DFT results

Task: estimate the HSE06+D3 result for trigonal In2Se3 in P-3m1.
Answer: energy of formation -0.61 eV/atom
In the lab, In2Se3 (R3m) shows a formation enthalpy of -275.8 kJ/mol (recommended value from an assessment of experiments).

Q: What does vdW-DF-cx give for ThBeAlC2 in P3m1?
A: The energy of formation is -0.27 eV/atom.

Q: What does r²SCAN give for RbZn(SO4)Cl in P21/c?
A: The energy of formation is -1.78 eV/atom.

Q: What does a calculation of effective masses (r2SCAN on HSE06's structure, without spin-orbit coupling) give for trigonal LaCu3Se3 in P-31m?
A: The distance from the holes' edge to the other spin's is 0.00 eV and the mean mass of the heavier carrier in r2SCAN is 1.04 mₑ.

Q: What does r2SCAN+rVV10 give for orthorhombic TiP2Se2S4 in Fdd2?
A: The energy of formation is -0.62 eV/atom.

Q: What does r2SCAN+rVV10 give for monoclinic KNa2BP2 in C2/m?
A: The change of the mean refractive index with pressure is 14.54 10⁻³ per GPa, the largest acousto-optic figure of merit for longitudinal sound is 17.5 10⁻¹⁵ s³/kg and the largest Brillouin figure n⁷p²/ρv is 1619 10⁻⁹ m² s/kg.

Task: estimate the r²SCAN result for tetragonal AgFeSe2 in P-4m2 (remark: or more).
Answer: hole mass in the heaviest direction 50 mₑ

Q: What does r²SCAN give for MgBe2P2 in P-3m1?
A: The static permittivity is 16.4.

Q: What does r2SCAN+rVV10 give for monoclinic Bi3IBr in C2/m?
A: The energy of formation is -0.33 eV/atom.

Q: What does r²SCAN give for tetragonal NaCd3Sn in I4/mmm?
A: The density is 6.43 g/cm³, the energy above competing phases is 40 meV/atom, the cohesive energy is 1.60 eV/atom and the states at Fermi level is 0.32 per eV per atom.

Q: What does the Bethe-Salpeter equation (on r2SCAN's bands) give for cubic Rb2ScInF6 in Fm-3m?
A: The binding energy of the lowest singlet exciton by the Bethe-Salpeter equation is 1.143 eV, the height of the first bright exciton above the lowest singlet is 0.000 meV, the total oscillator strength of the first bright exciton is 5.94 per nm³ and the height of the lowest singlet exciton above the lowest triplet is 1285.8 meV.

Q: What does Slack's formula on r2SCAN's elastic constants give for orthorhombic ZrO2 in Pca2_1?
A: The lattice thermal conductivity at 300 K by Slack's formula is 16.3 W/(m K).
Measurements on ZrO2 (phase not stated) find a thermal conductivity of 2 W/(m K) (273 to 1473 K).

Task: estimate the r2SCAN+rVV10 result for MgP4 in P21/c.
Answer: calculated Kane energy of the transition across the least direct gap 0.00 eV

Q: What does PBEsol, for the best-conducting or the mean polarisation give for KNb2O5 in I41/amd (wavelength: 633, thickness: 10)?
A: The energy of the lowest plasmon for the best-conducting or the mean polarisation is 1.50 eV.

Task: estimate the HSE result for hexagonal YSeF in P6_3/mmc.
Answer: calculated least direct gap 3.59 eV

Task: estimate the HSE result for Bi2AlReO8 in Pm.
Answer: calculated band gap 4.52 eV

Q: What does r²SCAN give for trigonal Na2CdS2 in P-3m1?
A: The density is 3.48 g/cm³, the energy above competing phases is 129 meV/atom and the cohesive energy is 2.81 eV/atom.

Task: estimate the r²SCAN result for monoclinic Na2LiBiO4 in P2/c.
Answer: density 5.65 g/cm³, energy above competing phases 5 meV/atom and cohesive energy 3.74 eV/atom

Task: estimate the r²SCAN result for tetragonal PaOs2 in I-42d.
Answer: net moment 0.00 μB/atom

Task: estimate the r2SCAN+rVV10 result for monoclinic Th5SiSb3 in Cm.
Answer: energy of formation -0.71 eV/atom

Q: What does r2SCAN, from the optical spectrum give for SrTl2 in P63/mmc?
A: The plasma energy of the free electrons is 2.65 eV.

Task: estimate the r2SCAN+rVV10 with independent particles and HSE06's gap result for tetragonal Cs2PdBr4 in P4/mmm.
Answer: electronic permittivity by independent particles 3.13, Abbe number 17.5, spread of the onset of absorption between polarisations 2.25 eV, limiting solar efficiency of a film 500 nm thick 1.2 % and absorption coefficient at 589 nm 0.00 per μm

Q: What does r²SCAN give for Y2BeO4 in Pnma (remark: without LO-TO splitting)?
A: The top optical phonon is 1082 cm-1.

Task: estimate the RPBE against the same mixture result for tetragonal Na2AlSi in P4/nmm (compare: mixture).
Answer: energy in RPBE above the mixture of its competing phases 24 meV per atom

Q: What does r²SCAN give for tetragonal MgPt2Ga2Ge in P-4m2?
A: The calculated band gap is 0.00 eV.

Q: What does r2SCAN+rVV10 give for cubic Zn4B6O13 in I-43m (remark: without LO-TO splitting)?
A: The top optical phonon is 1090 cm-1.

Task: estimate the r²SCAN result for tetragonal AcPtSi3 in I4mm.
Answer: phonon-limited resistivity at 300 K 17.9 μΩ cm

Q: What does r²SCAN give for BaGe4 in I4/mmm?
A: The share of sunlight that a flat surface absorbs is 35 %, the plasmonic quality −ε1/ε2 at 633 nm is 0.21, the reflectance at 633 nm is 56 %, the transmittance of daylight through a film 10 nm thick is 26 %, the contrast of the reflectance between polarisations at 633 nm is 25 points and the ratio of the second-greatest to the greatest of the three principal plasma energies is 1.

Task: estimate the HSE result for MgBr2 in P-3m1.
Answer: calculated band gap 5.50 eV
In the lab, MgBr2 (P-3m1) shows a band gap of 8.2 eV.

Q: What does rev-vdW-DF2 give for hexagonal Ta3SeI7 in P6_3mc?
A: The energy of formation is -0.52 eV/atom.

Task: estimate the r²SCAN result for TcIr3 in P63/mmc.
Answer: energy of formation -0.17 eV/atom

Task: estimate the r²SCAN result for hexagonal PbNbSe2 in P-6m2.
Answer: width of the hyperbolic range of photon energy 0.46 eV, chroma C* 3, lightness L* 70, redness a* 0.00, yellowness b* -3 and least plasma energy over polarisations 2.32 eV